| formula | space group | measured | functional | volume per atom [Å³ per atom] |
|---|---|---|---|---|
| LaTe3 | Cmcm | - | PBE+D3(BJ) | 31.1 |
| In₄Sb₃N | P4̄3m | - | GGA-PBE | 30.1 |
| polar orthorhombic hafnium oxide | Pca2₁ | HfO2 (P21/c): volume = 11.53 Å³/atom (diffraction) | MACE-MPA-0 (machine-learned potential) | 11.2 |
| cubic Mo₄GaS₈ | - | volume = 17.77 Å³/atom (diffraction) | GGA-PBEsol | 17.4 |
| MgZnO₂ | P4/mmm | - | PBEsol+U | 9.6 |
| lanthanum monoxide (LaO) | Fm3̄m | - | MACE-MPA-0 (machine-learned potential) | 16.6 |
| GdFe₂Ge₂ | I4/mmm | - | GGA-PBEsol | 15.7 |
| 3C-gallium phosphide | - | volume = 20.24 Å³/atom (diffraction) | GGA-PBE | 20.8 |
| zinc-blende tin carbide | - | - | PET-OMat-S+D3(BJ) (machine-learned potential) | 16.0 |
| TiSSe | R3m | - | PBE+D3(BJ) | 19.7 |
| InGaTe2 | R-3m | - | PET-MAD-S 1.6 (machine-learned potential) | 27.7 |
| Ba4Al2TaNbO12 | I4/mmm | - | GGA-PBE | 13.1 |
| Al₅P₃As₂ | R3m | - | PET-OMAD-S+D3(BJ) (machine-learned potential) | 20.8 |
| Sr₃CdIrO₆ | R3̄c | - | MACE-MPA-0 (machine-learned potential) | 14.8 |
| Si₃GeCSn | P1 | - | GGA-PBEsol | 18.6 |
| Fe₂GeSi | P2₁ | - | GGA-PBE | 12.0 |
| Cd8TeSe7 | P3m1 | - | PET-MAD-S 1.6+D3(BJ) (machine-learned potential) | 29.1 |
| HfGeSi4N8 | P1 | - | PET-OMat-S (machine-learned potential) | 10.9 |
| B27 iron monoboride | - | volume = 8.23 Å³/atom (300 K, diffraction) | GGA-PBE | 7.9 |
| WMoN | I-4m2 | - | GGA-PBEsol | 11.9 |
| NaTaS2O | P4/mmm | - | DFT-LDA | 17.8 |
| TaNb₃N₄ | Imm2 | - | PET-MAD-S 1.6 (machine-learned potential) | 10.9 |
| Sc₃BIn | R3̄m | Sc3BIn (Pm-3m): volume = 18.96 Å³/atom (diffraction) | r²SCAN | 20.6 |
| D1a WNi₄ | - | volume = 11.67 Å³/atom (diffraction) | GGA-PBE | 11.7 |